First-principles data

Within HSE06, Co2FeIn in #71 is found to have a volume of 14.4 Å³/atom. As measured, Co2FeIn (Fm-3m) has a volume of 11.67 Å³/atom (diffraction). N incorporated on the S sublattice (N_{S}) (site 2 of 3) in Pb3SnS4 in #31 (1/16 substitution) was studied in HSE06 (remark: doubtful: it includes the strain energy of another functional's geometry), where its energy of substitution equals 3.42 eV. Within GGA-PBEsol, As2Se5 in #43 is found to have a cell parameter a of 11.75 Å, a unit-cell edge length b of 29.69 Å and a c-axis length of 5.896 Å. Within PET-OMAD-S (machine-learned potential), a neutral Se monovacancy (V_{Se}) (site 2 of 3) in Mg2Cd4Se3Te3 in #8 (relative to the pure elements, supercell of 36 atoms) is found to have a formation energy E_f of 3.03 eV. An ultrathin sheet of Ti2ZrMoSe8 in #12 (layer count 1) was studied in r²SCAN, where its net magnetization equals 0.18 μB/atom. A neutral O interstitial in Sc2Ir2O7 in Fd-3m (44-atom cell) was studied in GGA-PBEsol, where its electronic density of states near the Fermi level (within about 0.4 eV) equals 0.378 states/eV per atom. The (110) surface of Co in Fm-3m (6.1 Å film) was studied in GGA-PBEsol, where its average distance from each atom to its closest neighbor equals 2.352 Å, its separation of the film's two opposite outermost atomic planes equals 4.673 Å and its closest atom–atom distance equals 2.337 Å. Within r2SCAN+rVV10, a neutral Cl interstitial in KLiMnCl6 in P312 (27-atom cell) is found to have a total spin moment ms of the cell of 10 μB and a largest single-site spin moment (m_max) of 3.406 μB. Cd incorporated on the Tl sublattice (Cd_{Tl}) in TlHgCl3 in #62 (1/8 substitution) was studied in HSE06, where its computed largest spacing between adjacent energy levels near the Fermi level equals 2.709 eV and its computed energy of the lowest unoccupied state relative to the highest occupied state equals 0.000 eV. In experiments on undoped TlHgCl3 (Pnma), the band gap is 2.74 eV (single crystal, 292 K, optical absorption edge). Within GGA-PBEsol, Ta incorporated on the Sn sublattice (Ta_{Sn}) in wurtzstannite Cu2ZnSnS4 (1/4 substitution) (remark: doubtful: the moment doesn't fit the electron count, so bands are partly filled on this k-mesh) is found to have a total spin moment ms of the cell of 0.598 μB and a largest single-site spin moment (m_max) of 0.232 μB. Ir2CoPt in #99 was studied in GGA-PBEsol, where its lowest zone-center optical phonon frequency (negative if imaginary) equals 95.41 cm⁻¹. La incorporated on the Y sublattice (La_{Y}) in YPtSn in #157 (1/9 substitution) was studied in LDA, where its electronic density of states near the Fermi level (within about 0.4 eV) equals 0.364 states/eV per atom. Zr4Zn6AlSn5 in #69 was studied in OFR2 (remark: doubtful: it includes the strain energy of another functional's geometry), where its formation energy equals -0.27 eV per atom. Fe6Co5Ni(10-10) surface in #164 (10.3 Å thick) was studied in LDA, where its E_vac − EF equals 4.23 eV. Y incorporated on the Sc sublattice (Y_{Sc}) in wolframite-type ScNbO4 in #13 (1/4 substitution) was studied in r2SCAN+D3(BJ), where its energy of substitution equals -0.18 eV. Within vdW-DF-C09, Pd substituting for Zn in zinc-blende ZnS in F-43m (1 in 16) (remark: doubtful: it includes the strain energy of another functional's geometry) is found to have an energy of substitution of 2.75 eV. B11 TiAu(100) surface in #129 (9.9 Å thick) was studied in GGA-PBEsol, where its electronic density of states near the Fermi level (within about 0.2 eV) equals 0.896 states/eV per atom. Bi incorporated on the Se sublattice (Bi_{Se}) (next to 3 Zr) in HfZrS2Se2 in #10 (1/8 substitution) was studied in GGA-PBEsol (remark: doubtful: it includes the strain energy of another functional's geometry), where its energy of substitution equals 2.39 eV. Cu incorporated on the Ag sublattice (Cu_{Ag}) in LaPd4Ag2 in #139 (1/8 substitution) was studied in r²SCAN, where its electronic density of states near the Fermi level (within about 0.4 eV) equals 0.371 states/eV per atom. Within GGA-PBEsol, Fe3Si in #194 is found to have a computed E_gap of 0.00 eV. As measured, Fe3Si (Fm-3m) has a band gap of 0 eV (metallic, no gap). MgZrPdCu in #216 was studied in mBEEF, where its computed E_gap equals 0.00 eV. Within HSE06, the (110) surface of MnFe2PdNi2 in P4mm (3.7 Å film) is found to have a net magnetization of 2.16 μB/atom. Within LDA, In3Se4 in #215 is found to have a bulk elastic modulus of 28 GPa. Within GGA-PBEsol, Bi substituting for Mo in γ-MoC in P-6m2 (1 in 18) is found to have an electronic density of states near the Fermi level (within about 0.4 eV) of 0.273 states/eV per atom.